First-principles data

Calculations on monoclinic BrCd₂I₁₁Pb₄ (Pm) with r²SCAN+rVV10 yield a formation energy of -1.0 eV/atom. Calculations on TaW4Co4 (I4/mmm) (on the lattice of TaW4Mo4) with PBEsol yield an elastic constant C13 of 89.94 GPa, an elastic constant C33 of 211.5 GPa, an elastic constant C44 of 62.53 GPa, a largest spin moment on one atom of 1.410 μB, a Poisson's ratio (Hill average) of 0.320 and a longitudinal speed of sound in a polycrystal of 3.714 km/s. With PET-MAD-S 1.6+D3(BJ) (machine-learned potential), we obtain for KInCl3 (R3) a formation energy of -1.7 eV/atom. With PBEsol, we obtain for hexagonal Bi₂Hf₆Hg (P-62m) (in the unit cell of Hf₆ZnBi₂) a density of states within about 0.2 eV of the Fermi level of 0.523 states/eV per atom. With LDA, we obtain for tetragonal Br₄C (I-42m) a hole mass (harmonic mean over directions) of 1.089 m_e. Calculations on cubic OsTa₃ (Pm-3n) with PBEsol yield a density of states within about 0.2 eV of the Fermi level of 0.579 states/eV per atom. Measurements on unstrained NiFe (alloy, Fm-3m) find an ordered moment of 2.6 μB (for Fe, neutron diffuse scattering). With PBEsol, we obtain for L10 NiFe (P4/mmm) (+3.38% shear strain between [001] and [100]) a density of states within about 0.2 eV of the Fermi level of 0.648 states/eV per atom, a mean Fermi velocity of 4.482 10⁵ m/s, a spin polarisation near the Fermi level of -31.36 %, a largest spin moment on one atom of 2.531 μB, an energy relative to the unstrained cell of 5.648 meV/atom and a shear stress of 4.927 GPa. With BEEF-vdW, we obtain for cubic GeNaNbO₆Sr (F-43m) a bulk modulus of 170 GPa. With SOGGA11-X, we obtain for tetragonal CdGaGeInN₄ (I-4) (under uniaxial strain of -2% in the [100] direction) a calculated band gap of 3.6 eV. Calculations on monoclinic Al₃In₂N₇Sc₂ (Cm) (under uniaxial strain of -0.8% in the [010] direction) with PBEsol yield a volume of 10 Å³/atom. With PBEsol, we obtain for trigonal Cd₂PdPt₃Y₂ (P3m1) a volume of 20 Å³/atom. Calculations on ScTi2NbO7 (Cmcm) (on the lattice of Lu2ScNbO7) with optPBE-vdW yield a density of states within about 0.4 eV of the Fermi level of 0.559 states/eV per atom, a spin polarisation near the Fermi level of 61.30 % and a largest spin moment on one atom of 0.739 μB. With HSE06, we obtain for hexagonal Ni₂Zn₃Zr (P6/mmm) a calculated band gap of 0.0 eV. With vdW-DF-cx, we obtain for HgZnSe2 (Cm) (Cm order with 54% unlike pairs) (remark: doubtful: it includes the strain energy of another functional's geometry) a formation energy of -0.4 eV/atom. With optB88-vdW, we obtain for monoclinic C₂F₆S (P2₁/m) (remark: doubtful: it includes the strain energy of another functional's geometry) a formation energy of -0.9 eV/atom. Calculations on trigonal SSe₉Sn₃Zr₂ (P3m1) (under uniaxial strain of +3% in the [11-20] direction) with r²SCAN+D3(BJ) yield a volume of 26 Å³/atom.